Simulation summary

When zinc-blende CdSe in F-43m (at 3 GPa) is calculated with DFT-HSE06, the calculated band gap is 1.4 eV. Measurements on CdSe (zincblende, F-43m) at ambient pressure find a band gap of 1.7 eV (300 K). When NbPt in P6₃/mmc (lattice parameters set to NbCu values) is calculated with revPBE, the calculated band gap is 0.0 eV. Experiment gives unstrained NbPt (phase not stated) a band gap of 0 eV (a metal, no gap). When otavite (CdCO₃) is calculated with DFT-PBEsol, the highest phonon frequency at q = 0 for the cell used in the calculation is 1389 cm^-1. We ran DFT-PBE on CaBr₂ in Fm-3m and found that its atomic volume is 30 Å3/atom. When CaBr2 (Pnnm) is measured, the volume is 32.74 Å³/atom (diffraction). When Mg₃BiSb in C2/m is calculated with DFT-PBE, the E_f is -0.3 eV per atom. We ran DFT (LDA) on antifluorite K₂Te ((001)-plane biaxial strain: +1%) (remark: doubtful) and found that its reciprocal of the direction-averaged inverse hole effective mass is 2.284 m0. When rocksalt AgCl is calculated with MACE-MPA-0 (machine-learned potential), the atomic volume is 22 Å3/atom. Experimentally, it has a volume of 21.33 Å³/atom (diffraction). We ran RPBE on CsAu2 in P6/mmm (remark: doubtful) and found that its average band velocity magnitude at EF is 9.466 10⁵ m/s. When face-centered cubic Pb is calculated with PET-OMAD-S (machine-learned potential), the Voigt–Reuss–Hill shear modulus is 8.08 GPa, the polycrystalline Young's modulus (Hill) is 22.67 GPa, the C11 is 44.47 GPa, the C12 is 36.15 GPa, the C44 is 12.58 GPa and the highest phonon frequency at q = 0 for the cell used in the calculation is 59.06 cm^-1. As measured, Pb (Fm-3m) has a shear modulus of 5.4 GPa, a Young's modulus of 16 GPa (fcc, 298 K), a C11 of 49.66 GPa (fcc, single crystal, 296 K), a C12 of 40.3 GPa (single crystal, 298 K) and a C44 of 14.7 GPa (fcc, single crystal, 298 K, adiabatic, approximate). We ran DFT-r2SCAN on antifluorite Li₂Te and found that its calculated band gap is 2.9 eV. We ran DFT-PBEsol on TaW in P4/nmm (superlattice with 4/4 periodicity) and found that its atomic volume is 17 Å3/atom. When Ga₂AlP₂As in I-4m2 is calculated with DFT (LDA), the E_f is -0.4 eV per atom.